Experimentally, Ga0.75Al0.25As (alloy, F-43m) has a band gap of 1.81 eV (film, 300 K, direct, reflectivity). We ran DFT (PBEsol) on rhombohedral ordered Ga₀.₇₅Al₀.₂₅As (R3m, rhombohedral) (on the lattice of Ga3AlP4) and found that its theoretical band gap is 1.08 eV.
When GaPOS3 (P1) (+1.2% uniaxial strain along [001]) is calculated with HSE06 hybrid DFT, the theoretical band gap is 4.20 eV.
We ran HISS on orthorhombic Y₂IrSi (Amm2, orthorhombic) (-1% uniaxial strain along [001]) and found that its theoretical band gap is 0.00 eV.
When rhombohedral ordered Mg₀.₅Zn₀.₅S₀.₅Se₀.₅ (R3m, rhombohedral) (+3% biaxial strain in the (10-10) plane) is calculated with HSEsol, the theoretical band gap is 2.28 eV.
We ran HSE06 hybrid DFT on LuCuSi (P63/mmc) and found that its theoretical band gap is 0.00 eV.
Experimentally, unstrained AgAlO2 (orthorhombic β, Pna21) has a band gap of 2.95 eV. We ran M06-2X on AgAlO2 (P63/mmc) (+1.5% biaxial strain in the (11-20) plane, other dimensions held) and found that its theoretical band gap is 6.26 eV.
We ran DFT (PBEsol) on tetragonal ZnTl₂Se₄ (I4̄, tetragonal) (on the lattice of ZnIn2Se4) (remark: doubtful: the gap is so narrow that the bands may be crossed or inverted) and found that its theoretical band gap is 0.13 eV.
When tetragonal LaMnSi (P4/nmm, tetragonal) (on the lattice of LaMnGe) is calculated with HSE06 hybrid DFT, the theoretical band gap is 0.00 eV.
We ran HSE12s on LaMnSi2 (Cmcm) and found that its theoretical band gap is 0.00 eV.
When pseudocubic Si3P4 (P-43m) (+0.75% biaxial strain in the (110) plane) is calculated with DFT (PBEsol) (remark: doubtful: the gap is so narrow that the bands may be crossed or inverted), the theoretical band gap is 0.11 eV.
We ran DFT-LDA on tetragonal Sr₂ZnTe₂F₂ (P4̄m2, tetragonal) (+3.6% biaxial strain in the (100) plane, other dimensions held) and found that its theoretical band gap is 1.04 eV.
When monoclinic ordered Zn₀.₅Cd₀.₅SiGeO₅ (C2, monoclinic) is calculated with DFT (PBEsol), the theoretical band gap is 2.04 eV.
When Rb3NaCuI5 (Imm2) is calculated with r2SCAN meta-GGA, the theoretical band gap is 2.11 eV.
When TiNiGa (P-62m) (-1% biaxial strain in the (10-10) plane) is calculated with HSE06 hybrid DFT, the theoretical band gap is 0.00 eV.
We ran AM05 on Na2AuPO4 (I-42m) (on the lattice of Na2AgPO4) and found that its theoretical band gap is 0.52 eV.
We ran DD-PBE0 on hexagonal CaHOBr (P6₃mc, hexagonal) (on the lattice of SrHOBr) and found that its theoretical band gap is 6.84 eV.
Experimentally, NaBiS2 (alloy, Fm-3m) has a band gap of 1.4 eV (nanostructure, optical absorption). When rhombohedral NaBiS₂ (R3̄m, rhombohedral) is calculated with HSE06 hybrid DFT, the theoretical band gap is 1.84 eV.
When ZnIn4Sb4S (R3m) is calculated with HISS, the theoretical band gap is 0.60 eV.
We ran HSE12 on Cu3Au-type TiIr₃ (at 2 GPa) and found that its theoretical band gap is 0.00 eV.
When tetragonal CsK₄CuO₂S (P4/mmm, tetragonal) is calculated with HSE06 hybrid DFT, the theoretical band gap is 2.66 eV.
When LaLu5Bi2O6 (Cm) is calculated with HSE06 hybrid DFT, the theoretical band gap is 0.43 eV.
When tetragonal BaAuPb₃ (I4mm, tetragonal) (on the lattice of BaAuIn3) is calculated with HSE06 hybrid DFT, the theoretical band gap is 0.00 eV.
When orthorhombic ordered GeZr₀.₅Ti₀.₅O₄ (Imm2, orthorhombic) (on the lattice of Hf2ZrTiO8) is calculated with r2SCAN meta-GGA, the theoretical band gap is 1.51 eV.
When In4Al2AsPSb4 (C2) (at 3 GPa) is calculated with DFT-LDA, the theoretical band gap is 0.15 eV.
When tetragonal zircon BiVO₄ (+1.6% biaxial strain in the (001) plane, other dimensions held) is calculated with HISS, the theoretical band gap is 4.45 eV.
We ran r2SCAN meta-GGA on tetragonal LaSnP₂ (P4/mmm, tetragonal) and found that its theoretical band gap is 0.00 eV.
Measurements on Mo2B (I4/mcm) find a band gap of 0 eV (a metal, no gap). We ran DFT (PBEsol) on Mo2B (P-31m) and found that its theoretical band gap is 0.00 eV.
We ran HISS+SOC on monoclinic ordered Ba₀.₅Sr₀.₅In₂O₄ (Pm, monoclinic) and found that its theoretical band gap is 4.62 eV.
In experiments on Ba5Ta4O15 (P-3m1), the band gap is 4.06 eV (undoped). We ran HSE06 hybrid DFT on trigonal Ba₅Ta₄O₁₅ (P3̄m1, trigonal) (-0.8% uniaxial strain along [1-100]) and found that its theoretical band gap is 4.67 eV.
When tetragonal YNiHgSi₂ (I4̄m2, tetragonal) is calculated with LAK, the theoretical band gap is 0.00 eV.
When tetragonal Ga₂SiTe (I4̄2d, tetragonal) is calculated with r2SCAN meta-GGA, the theoretical band gap is 1.11 eV.
When InGa2AlSb4 (P-42m) (+2% biaxial strain in the (001) plane) is calculated with CAM-B3LYP, the theoretical band gap is 2.52 eV.